How well do first-principles methods describe Cs4CaMg3F12 (R-3m)?

Volume: calculated: r2SCAN meta-GGA 16.77 Å³/atom | expt.: 16.65 Å³/atom (293 K, diffraction)